First-principles data

According to GGA-PBEsol, CoPdSi2 (space group P2_1, No. 4) has an a-axis length of 4.591 Å, a b of 4.612 Å, a unit cell dimension c of 4.604 Å, a calculated density of 7.551 g cm⁻³, an average nearest-neighbour interatomic distance of 2.379 Å and a lattice angle β of the conventional cell of 91.81 °.

At the PET-OMat-S+D3(BJ) (machine-learned potential) level, Na4SiCS6 (space group C2, No. 5) (remark: without LO-TO splitting) shows a highest optical phonon frequency at Γ of 897 cm-1.

At the PET-OMat-S (machine-learned potential) level, PdNi3Ti2Si2 (space group Pmm2, No. 25) (remark: without LO-TO splitting) shows a highest optical phonon frequency at Γ of 336 cm-1.

At the SevenNet-0 (machine-learned potential) level, Sn2GeSi (space group Pm) (+2.4% shear strain between [010] and [100]) shows a strain energy of 0.779 meV per atom and a stress in shear of 0.361 GPa.

At the GGA-PBE level, Si2GeO6 (space group C222, No. 21) (+1.5% biaxial strain in the (100) plane) shows a strain energy of 3.322 meV per atom and a mean in-plane stress (negative in compression) of 2.384 GPa.

According to GFN1-xTB (tight binding), AlInP2 (space group P3m1, No. 156) has an average volume per atom of 21.6 Å3/atom.

According to GGA-PBE, BeCd2ZnSe4 (space group Pm) (+0.75% biaxial strain in the (100) plane) has an average volume per atom of 25.0 Å3/atom.

According to GGA-PBE, Co (space group Fm-3m) has a magnetic moment per atom of 1.62 μB per atom. Measurements on it find a saturation moment per atom of 1.7 μB (close-packed cubic).

According to GGA-PBEsol, In5Sn (space group R32) has a calculated density of 7.420 g cm⁻³, an average nearest-neighbour interatomic distance of 3.300 Å, an a-axis length of 5.749 Å, a unit cell dimension c of 16.25 Å and a ⟨dNN⟩ (In site, 12-fold coordination) of 3.318 Å.

At the MS2 level, Cd2HgS2Se (space group P3m1, No. 156) (remark: doubtful: it includes the strain energy of another functional's geometry) shows an E_f of -0.46 eV per atom.

According to DFT-LDA, RbCdI3 (space group P6_3mc, No. 186) has a calculated band gap of 1.59 eV.

At the r2SCAN meta-GGA level, demicheleite-(Cl) (BiSCl) (space group Pnma, No. 62) shows a calculated minimum direct energy gap of 2.253 eV. Experiment gives it a band gap of 1.89 eV (experimental value quoted from Springer Materials).

According to GGA-PBE, Ba3HfTi2O9 (space group Pmm2, No. 25) (-1.2% biaxial strain in the (100) plane) has a strain energy of 3.650 meV per atom and a mean in-plane stress (negative in compression) of -3.352 GPa.

At the GGA-PBE level, CaCd2Sb2 (space group P-3m1, No. 164) shows an E_f of -0.46 eV per atom.

According to rev-vdW-DF2, Cd4SSe3 (space group P4/mmm, No. 123) has a calculated density of 6.628 g cm⁻³, an average nearest-neighbour interatomic distance of 2.778 Å, an a-axis length of 3.992 Å, a unit cell dimension c of 11.29 Å and a ⟨dNN⟩ (Cd site, 3-fold coordination) of 2.803 Å.

At the DFT-LDA level, NaRb3H4 (space group Pmmm, No. 47) (+1% uniaxial strain along [010], other dimensions held) shows an electron effective mass m* of 0.44 m0.

According to GGA-PBE, Li2InFeO4 (space group I-4m2, No. 119) has an average DOS within approximately ±0.2 eV of the Fermi level of 0.490 states/eV per atom, a spin polarisation in the vicinity of the Fermi level of -38.57 % and a largest atomic spin magnetic moment of 3.530 μ_B.

According to MS2, a two-dimensional structure of TiMoSe2Te2 has an average DOS within approximately ±0.2 eV of the Fermi level of 0.568 states/eV per atom.

According to DFT-LDA, B6PSb5 (space group P3m1) has an average volume per atom of 16.6 Å3/atom.

According to r2SCAN meta-GGA, Co4Ge7Si (space group C2, No. 5) (+1.5% uniaxial strain along [100]) has an average DOS within approximately ±0.4 eV of the Fermi level of 0.383 states/eV per atom.

At the BLYP level, TeSe (space group Imma, No. 74) shows an average DOS within approximately ±0.4 eV of the Fermi level of 0.531 states/eV per atom.

According to r2SCAN meta-GGA, NbAs (space group P6_3/mmc, No. 194) has an average DOS within approximately ±0.2 eV of the Fermi level of 0.571 states/eV per atom.

At the PET-MAD-S 1.6+D3(BJ) (machine-learned potential) level, MgZn4SeTe4 (space group Imm2, No. 44) (+2.4% uniaxial strain along [001]) shows a strain energy of 2.093 meV per atom and a longitudinal stress in uniaxial tension (+) or compression (−) of 1.021 GPa.

According to DFT-LDA, ScIn2AlO6 (space group Cm, No. 8) (-2% biaxial strain in the (010) plane) has a maximum distance from Sc to its first-shell neighbors of 2.166 Å and a perpendicular strain ε⊥ along the (010) normal of 1.521 %.